crystal, symmetry, system, theory, remark, result, experimental value
bcc Na, -, -, PET-OMat-S (machine-learned potential), -, volume 36.9 Å³ per atom, "volume = 39.49 Å³/atom (293 K, diffraction)"
MgRh, Pm-3m, lattice parameters set to RhAl values, MACE-MPA-0 (machine-learned potential), -, longitudinal speed of sound in a polycrystal 6.149 km/s; transverse speed of sound in a polycrystal 3.175 km/s; elastic Debye temperature 444.4 K, -
ordered In0.5Ga0.5P, P-4m2, -, PBE, -, lattice constant a 4.044 Å; lattice constant c 11.52 Å; density 4.345 g/cm³; mean distance to the nearest neighbour 2.465 Å, -
ordered In0.75Ga0.25As0.75Sb0.25, Pmm2, -, PBE+D3(BJ), -, calculated band gap 0.00 eV, -
ordered In0.5Al0.5N, P3m1, -, PBE+rVV10L, -, calculated band gap 0.85 eV, "In0.5Al0.5N (alloy, wurtzite, P63mc): optical gap = 2.56 eV (film, sputtered on sapphire, degenerate n-type 10^20-10^21 cm-3, Burstein-Moss shifted)"
GeMg2O6Ti, R3, -, mBJ, -, hole mass (harmonic mean over directions) 1.998 m_e, -
Co2Mn3Ni, P-3m1, -, SevenNet-0 (machine-learned potential), -, bulk modulus 123 GPa, -
wurtzite GaN, P63mc, +1.6% biaxial strain in the (11-20) plane, PBEsol, -, "energy relative to the unstrained cell 6.927 meV/atom; mean in-plane stress, positive in tension 6.027 GPa", -
LaPtSn, P-62m, -, MS2, doubtful: it includes the strain energy of another functional's geometry, formation energy -1.13 eV per atom, -
Sb2SeTe2, -, "sheet, -0.5% biaxial strain in its plane", PBE, -, lowest optical phonon at the zone centre (negative if imaginary) 46.60 cm⁻¹, -
Al2O3, R3m, "uniaxial ε_[0001] = +2.4%, ε_⊥ = 0", PBEsol, -, "hole mass (harmonic mean over directions) 0.765 m_e; energy relative to the unstrained cell 6.019 meV/atom; uniaxial stress, positive in tension 8.981 GPa", -
ordered SrHf0.5Ti0.5O3, P4/mmm, -, PBE, -, volume 13.3 Å³ per atom, -
Na4O8SSe, F222, "uniaxial ε_[100] = -3.6%, ε_⊥ = 0", r2SCAN, doubtful, hole mass (harmonic mean over directions) 4.353 m_e, -
In2GaAlO6, P-6m2, +2.25% uniaxial strain along [0001], PBEsol, -, mean transverse strain -0.640 %, -
BiMn2O6Sb, R3, "AFM, alternating (0001) planes", PBEsol, -, lattice constant a 5.492 Å; lattice constant c 13.64 Å; density 7.501 g/cm³; mean distance to the nearest neighbour 1.989 Å, -
Mo2Ni, Fm-3m, -, EAM (force field), doubtful: the cell is unstable against strain in DFT, bulk modulus 147 GPa, -